First-principles data

compound	symmetry	system	method	remark	magnetization M [μ_B/atom]	expt.
Y2FeC	Immm	spins alternating (001) planes	DFT (r2SCAN)	-	0.0	-
Pd9NiAg2	P4/mmm	-	TM	doubtful: the k-mesh, or the interpolation on it, may be too coarse	0.2	-
Co6PtPd	P4/mmm	+3.6% uniaxial strain along [110], other dimensions held	r2SCAN-L	-	1.4	-
UAsSe	I4/mmm	-	LDA (VWN)	-	0.7	UAsSe (P4/nmm): saturation moment per atom = 0.43 μB (4.2 K, spontaneous moment from easy-axis magnetisation)
Re3Fe3Ga2	Pmmm	on the lattice of Mn3Fe3Ga2	DFT-PBEsol	-	0.7	-
Mg2CoCuO6	R3	-	DFT (LDA)	-	0.1	-
PrVOSe2	C2/m	-1.5% biaxial strain in the (001) plane, other dimensions held	DFT (r2SCAN)	-	0.8	-
CoPdFe6Pt2Ni6	Cm	-	DFT-PBEsol	-	1.4	-